Simulation summary

Formula & Space group & System & Theory & Remark & Calculated electronic band gap [eV] & observed \\
\hline
aluminium tetraoxycarbide & Cmc2$_1$, #36 & - & r2SCANh & - & 5.07 & - \\
Zn$_3$Sc$_2$Si & Fmmm, #69 & - & hybrid DFT (HSE06) & - & 0.00 & - \\
GaNi$_2$S$_3$ & Cc, #9 & - & DFT-PBEsol & - & 0.00 & - \\
Fe$_9$Co$_2$Mn & P4/mmm, #123 & - & hybrid DFT (HSE06) & doubtful: the cell isn't fully relaxed & 0.00 & - \\
Ge4SeTe3 & Cm & -3.6% biaxial strain in the (001) plane, other dimensions held & HSE12 & - & 0.55 & - \\
europium disilicide & I4$_1$/amd, #141 & - & hybrid DFT (HSE06) & - & 0.00 & - \\
BaSbO$_3$ & C2/m, #12 & - & SCAN+rVV10 & - & 0.98 & BaSbO3 (breathing-distorted cubic perovskite, Fm-3m): smallest direct gap = 2.54 eV (powder, 300 K, diffuse reflectance spectroscopy) \\
carbon diselenide & R-3c, #167 & at a pressure of 1 GPa & HSE06+D3 & - & 2.84 & - \\